At the SCAN+rVV10 level, RbPSe3 (Immm) shows a cell volume per atom of 30.0 Å3/atom. In experiments on RbPSe3 (P3121), the volume is 29.22 Å³/atom (100 K, diffraction). At the r2SCAN level, BaScPd2Ga2 (P-3m1) shows a cell volume per atom of 22.2 Å3/atom. According to CHGNet 0.3.0+D3(BJ) (machine-learned potential), SnSiO4 (I-4) has a cell volume per atom of 17.7 Å3/atom. At the AM05 level, TaMo4N5 (Amm2) shows a cell volume per atom of 10.0 Å3/atom. According to HSE06, Ti2Nb2VFe (C2/m) has a cell volume per atom of 15.8 Å3/atom. At the WC level, BaAuIn5 (P4/mmm) shows a cell volume per atom of 27.0 Å3/atom. At the r2SCAN level, Ba2LaRuO6 (P-1) (at 4 GPa) (remark: not the ground state) shows a cell volume per atom of 15.2 Å3/atom. In experiments on Ba2LaRuO6 (P-1) at ambient pressure, the volume is 15.59 Å³/atom (diffraction). At the LDA level, Mg5S4Te (I-4m2) (+0.75% biaxial strain in the (001) plane) shows a cell volume per atom of 24.2 Å3/atom. According to MACE-MPA-0 (machine-learned potential), PdAgO2 (Pmmm) (+1% biaxial strain in the (001) plane) has a cell volume per atom of 14.1 Å3/atom. At the HSE06 level, LiCu2Rh3S6 (R-3) shows a cell volume per atom of 15.3 Å3/atom. According to PET-OMAD-S+D3(BJ) (machine-learned potential), AgIn3Sb2Te2 (P-4m2) (+1% biaxial strain in the (001) plane) has a cell volume per atom of 32.8 Å3/atom. At the MS2 level, KLaSe2 (R-3m) shows a cell volume per atom of 32.1 Å3/atom. According to PBEsol, BaTcN3 (Cmcm) has a cell volume per atom of 15.8 Å3/atom. At the BEEF-vdW level, CoAgTe4 (P2/m) (at 1.5 GPa) shows a cell volume per atom of 25.5 Å3/atom. At the r²SCAN+D3(BJ)-ATM+SOC level, Pt4Pd3Si (I4/mmm) shows a cell volume per atom of 14.6 Å3/atom. According to rigid-ion Morse (force field), MgSiO3 (R32) has a cell volume per atom of 9.1 Å3/atom. Experimentally, MgSiO3 (Pbca) has a volume of 10.43 Å³/atom (diffraction). According to rev-vdW-DF2, Hf3TiGe2 (Fmm2) has a cell volume per atom of 18.6 Å3/atom. According to PET-OMAD-S (machine-learned potential), Ti2PdSi2 (Immm) has a cell volume per atom of 14.7 Å3/atom. At the PBEsol level, HfTiSi2O8 (I-4m2) shows a cell volume per atom of 10.2 Å3/atom. According to LDA, BaZn2O3 (Immm) has a cell volume per atom of 12.7 Å3/atom. At the HSE06 level, Ag2ZnPbTe4 (I-42m) shows a cell volume per atom of 33.2 Å3/atom. At the r2SCAN level, Ti2NbC2Si (P63mc) shows a cell volume per atom of 12.3 Å3/atom. At the r²SCAN+D3(BJ) level, HfTa2N (P4/nmm) (at 6 GPa) shows a cell volume per atom of 14.6 Å3/atom. According to PET-MAD-S 1.6 (machine-learned potential), BaCuAs2 (Cmcm) (-1.5% biaxial strain in the (001) plane) has a cell volume per atom of 22.3 Å3/atom. According to PBEsol, CoNi2 (I4/mmm) (+0.5% biaxial strain in the (001) plane) has a cell volume per atom of 10.4 Å3/atom. According to Stillinger-Weber (force field), CdHg4SSeTe3 (Cm) has a cell volume per atom of 30.6 Å3/atom. At the SevenNet-0 (machine-learned potential) level, TaCoSi (F-43m) shows a cell volume per atom of 14.9 Å3/atom. At the LDA level, MgLu2HfO6 (R-3) shows a cell volume per atom of 12.0 Å3/atom. At the r²SCAN+D3(BJ) level, InGaSe2 (P3m1) (at 2 GPa) shows a cell volume per atom of 25.4 Å3/atom. According to PET-OMAD-S (machine-learned potential), GaIn2BP4 (Amm2) has a cell volume per atom of 20.1 Å3/atom. At the r2SCAN level, YbPdAu4 (F-43m) shows a cell volume per atom of 19.1 Å3/atom. At the r²SCAN+D3(BJ) level, HgTeS2 (C2/m) shows a cell volume per atom of 24.8 Å3/atom.